Calculated properties

AuAg in Pm-3m was studied in DFT (PBE) (remark: doubtful), where its mean carrier speed at the Fermi energy equals 11.35 10⁵ m/s.
Within DFT (PBEsol), Ba3Ti2PbO9 in Cmmm is found to have a ρ of 7.007 g/cm3, a ⟨dNN⟩ of 2.147 Å, an a of 5.752 Å, a unit cell dimension b of 17.27 Å, a unit-cell parameter c of 4.097 Å and an average Pb-site bond length (6 nearest neighbors) of 2.124 Å.
HfZr3O8 in P-42m was studied in hybrid DFT (HSE06), where its computed minimum direct band gap equals 5.919 eV.
Within DFT (PBEsol), VZnNd2O6 in P4/mmm, no. 123 is found to have a ρ of 7.308 g/cm3, a ⟨dNN⟩ of 2.027 Å, an a of 3.819 Å, a unit-cell parameter c of 7.802 Å and an average V-site bond length (6 nearest neighbors) of 1.883 Å.
Within DFT (r2SCAN), Al2HgS4 in I-4, no. 82 is found to have an electron effective mass m* of 0.28 m0.
Li6CdIn5 in P3m1 was studied in MACE-MPA-0 (machine-learned potential), where its C11 equals 67.32 GPa, its C12 equals 23.00 GPa, its C13 equals 12.20 GPa, its C33 equals 74.72 GPa and its C44 equals 9.83 GPa.
Within GFN1-xTB (tight binding), W2Mo2SSe7 in Pm (+4.5% biaxial strain in the (001) plane, other dimensions held) (remark: doubtful: it relaxed to a cell whose proportions differ from the given one's by over 8%) is found to have an electron effective mass m* of 0.90 m0.
CSi9 in Imm2 was studied in GFN1-xTB (tight binding), where its atomic volume equals 19.4 Å^3/atom.
K4HF3 in P4/mmm, no. 123 was studied in PBE+D3, where its atomic volume equals 19.9 Å^3/atom.
Within DFT (PBE), Fe3GaC in Pm-3m (spins alternating (111) planes) is found to have a ⟨dNN⟩ of 2.055 Å.
beryllium oxide (BeO) in P42/mnm, no. 136 was studied in DFT (PBEsol), where its atomic volume equals 7.1 Å^3/atom. In experiments on it, the volume is 6.97 Å³/atom (diffraction).
vacancy-ordered double perovskite cesium hexachlorotungstate(IV) was studied in PET-OMAD-S (machine-learned potential), where its Voigt–Reuss–Hill shear modulus equals 7.25 GPa, its E_VRH equals 18.08 GPa, its C11 equals 19.38 GPa, its C12 equals 8.19 GPa, its C44 equals 8.62 GPa and its polycrystalline Poisson's ratio ν (Hill average) equals 0.247.
A sheet of magnesium alanate (MgAl2H8) (biaxially strained in plane by +1%) was studied in DFT (PBEsol), where its electron effective mass m* equals 0.39 m0.
Within DFT (PBEsol), indium arsenide (InAs) (-3% equibiaxial strain in (001), other strain components zero) is found to have a ⟨dNN⟩ of 2.584 Å, a shortest In–neighbor distance in the first coordination shell of 2.584 Å and a d_max from In to its first coordination shell of 2.584 Å.
Within PBE+U, ordered Hf0.5Zr0.25Ti0.25O2 in P-42m, no. 111 is found to have a computed minimum direct band gap of 3.538 eV.
ordered PtS0.25SeTe0.75 in P3m1, no. 156 (biaxially strained by +0.75% in the (0001) plane) was studied in PBE+D3(BJ), where its atomic volume equals 21.0 Å^3/atom.